First-principles data

| Crystal | Space group | System | lab value | Method | Remark | Result |
|---|---|---|---|---|---|---|
| rhombohedral SnHf3O8 | R-3m, rhombohedral | - | - | DFT-PBEsol | - | theoretical direct band gap 3.080 eV |
| monoclinic Hg2Cd3MgTe6 | C2, monoclinic | - | - | DFT-HSE06 | - | theoretical energy band gap 1.24 eV |
| triclinic Tl3ZnAsSe4 | P1, triclinic | (001) plane strained biaxially by -1% | - | DFT-HSE06 | - | unit cell dimension a 5.911 Å; b-axis length 7.180 Å; lattice constant c 7.350 Å; density 6.802 g/cm³; ⟨d_NN⟩ 2.555 Å; d_min(Tl–first shell) 2.639 Å |
| monoclinic Ga6As3P2Sb | Cm, monoclinic | ε_[001] = +3%, uniaxial | - | LC-ωPBE | doubtful | refractive index at a wavelength of 589 nm 2.648; k (589 nm) 0.000 |
| C10H8 | P21/c | at 1 GPa | C10H8 (P21/c) at ambient pressure: volume 9.50 Å³/atom (80 K, diffraction) | MACE-MPA-0+D3(BJ) (machine-learned potential) | doubtful: it relaxed to a cell whose proportions differ from the given one's by over 8% | cell volume per atom 9.0 Å^3/atom |
| cubic cesium hexafluorogermanate (Cs2GeF6) | Fm-3m, cubic | - | - | GW (G0W0@r²SCAN) | - | theoretical energy band gap 10.82 eV |
| PdAuAl2 | P4/mmm | - | - | TM | - | enthalpy of formation -0.54 eV per atom |
| monoclinic SnSr2Br8 | C2/m, monoclinic | - | - | DFT (LDA) | - | theoretical energy band gap 0.85 eV |